Computed values

tetragonal B2 La1 N1 Sb2 (No. 139) was studied in PET-OMAD-S (machine-learned potential), where its lowest zone-centre optic mode frequency (negative when imaginary) equals -122.8 cm^-1.
Within HSE06, hexagonal S1 Te1 (No. 194) is found to have a calculated band gap of 0.00 eV.
Within HISS, ZnHf4InC2 (P-6m2) is found to have a calculated band gap of 0.00 eV.
rhombohedral Be1 Hg1 S4 Zn2 (No. 160) (-1.5% uniaxial strain along [1-100]) was studied in PBEsol, where its volume per atom equals 19.1 A^3/atom.
Sc4IrAu (P4/mmm) was studied in HSE06 (remark: doubtful), where its net magnetization equals 0.20 Bohr magnetons per atom.
Within PET-OMAD-S (machine-learned potential), cubic Li1 Na2 Pb1 (No. 216) is found to have a Voigt–Reuss–Hill shear modulus of 6.88 GPa, a VRH Young's modulus of 18.31 GPa, a single-crystal elastic constant C11 of 20.97 GPa, a single-crystal elastic constant C12 of 16.63 GPa, a single-crystal elastic constant C44 of 14.13 GPa and a Voigt-Reuss-Hill Poisson ratio ν_VRH of 0.331.
Within r2SCAN, monoclinic Bi1 O5 V1 (No. 15) (+1.5% biaxial strain in the (001) plane) is found to have a unit cell dimension a of 7.357 Å, a unit-cell parameter b of 9.050 Å, a unit-cell parameter c of 7.485 Å, a density of 5.024 g/cm³, a mean nearest-neighbor separation of 1.805 Å and a shortest Bi–neighbor distance in the first coordination shell of 2.046 Å.
Within PET-MAD-S 1.6 (machine-learned potential), monoclinic As2 Au1 Cs4 Cu1 (No. 12) (-1.5% uniaxial strain along [100]) is found to have a volume per atom of 35.9 A^3/atom.
Within r2SCAN+D3(BJ), monoclinic carbon diselenide (CSe2) (No. 15) (remark: without LO-TO splitting) is found to have a highest Γ-point phonon frequency of 1292 cm^-1.
KTlCu4Nb2S8 (Pm) (+2% biaxial strain in the (100) plane) was studied in PBEsol, where its volume per atom equals 23.3 A^3/atom.
rhombohedral Ag1 Cl5 Li4 (No. 160) (+2% uniaxial strain along [1-100], other dimensions held) was studied in r2SCAN+D4, where its strain-induced change in total energy equals 0.937 meV/atom and its uniaxial stress (tension positive) equals 0.700 GPa.
rhombohedral Ag1 Co3 Nb1 Ta1 (No. 160) was studied in HSE06, where its lowest zone-centre optic mode frequency (negative when imaginary) equals -54.53 cm^-1.
Ta3V3N4 (P4mm) was studied in r2SCAN+SOC, where its volume per atom equals 10.9 A^3/atom.
Within r2SCAN, monoclinic Ga2 Ge2 O7 (No. 12) is found to have an electron effective mass m* of 0.28 m_0.
tetragonal Au4 Ga1 Sc2 Zn1 (No. 123) was studied in PBEsol, where its lowest zone-centre optic mode frequency (negative when imaginary) equals 17.38 cm^-1.
Within HSE12+SOC, tetragonal Ge1 Ru2 Si1 Y1 (No. 107) (+1% biaxial strain in the (001) plane) is found to have a strain-induced change in total energy of 3.471 meV/atom and an average in-plane stress (tensile positive) of 3.284 GPa.
tetragonal Br1 F1 Na2 (No. 123) was studied in r2SCAN, where its density equals 2.927 g/cm³, its mean nearest-neighbor separation equals 2.715 Å, its average distance from F to its 6 nearest neighbors equals 2.739 Å and its average distance from Br to its 6 nearest neighbors equals 2.739 Å.
monoclinic Al3 B1 N1 P3 (No. 8) (at 4 GPa) was studied in PBEsol (remark: without LO-TO splitting), where its highest Γ-point phonon frequency equals 751 cm^-1.
Ti4S3Se3Te2 (P3m1) was studied in r2SCAN+rVV10, where its lowest zone-centre optic mode frequency (negative when imaginary) equals 14.75 cm^-1.
monoclinic Br2 Cl2 Cs1 Cu2 Tl1 (No. 5) was studied in PET-OMAD-S (machine-learned potential), where its volume per atom equals 31.4 A^3/atom.
Within r2SCAN, orthorhombic O2 Ti3 V1 Zr2 (No. 44) (-3.6% uniaxial strain along [010]) is found to have a volume per atom of 14.1 A^3/atom.
Within r2SCAN, zinc-blende ZnSe (No. 216) (-1.5% uniaxial strain along [111]) is found to have a volume per atom of 22.5 A^3/atom. When unstrained ZnSe (F-43m) is measured, the volume is 22.55 Å³/atom (diffraction).
Within HSE06, orthorhombic ordered Mg0.5Cd0.5Cu2O3 (No. 25) is found to have a density of states within about 0.4 eV of the Fermi energy of 0.221 states/eV per atom.
Within PET-MAD-S 1.6 (machine-learned potential), tetragonal Cs2 Sn1 Sr1 Te4 (No. 121) is found to have a lowest zone-centre optic mode frequency (negative when imaginary) of 43.14 cm^-1.
Within SevenNet-0 (machine-learned potential), ScSbSe (P4/nmm) (remark: without LO-TO splitting) is found to have a highest Γ-point phonon frequency of 188 cm^-1.
Within GFN1-xTB (tight binding), SnSi6C7 (R3m) is found to have a calculated minimum direct energy gap of 2.537 eV.
cubic ordered InP0.75As0.25 (No. 215) was studied in HSE06, where its calculated minimum direct energy gap equals 1.153 eV.
Within PBEsol, RuAsP (Pmn21) (+3% biaxial strain in the (001) plane) is found to have a calculated band gap of 0.33 eV. In the lab, unstrained RuAsP (phase not stated) shows an optical gap of 0.8 eV (298 K, approximate, sintered powder, diffuse reflectance).
rhombohedral As1 Ga1 In1 N1 (No. 160) (-1% biaxial strain in the (0001) plane) was studied in r2SCAN, where its calculated band gap equals 0.00 eV.
Within PBEsol, orthorhombic Au1 Cu1 Sb2 (No. 38) is found to have a heat of formation of 0.03 eV per atom.
Within LDA, triclinic H1 Te1 Tl1 (No. 2) (-0.8% biaxial strain in the (100) plane) is found to have a volume per atom of 25.6 A^3/atom.
trigonal S4 Te2 Zr3 (No. 156) was studied in HSE06+D3(BJ), where its lowest zone-centre optic mode frequency (negative when imaginary) equals 27.31 cm^-1.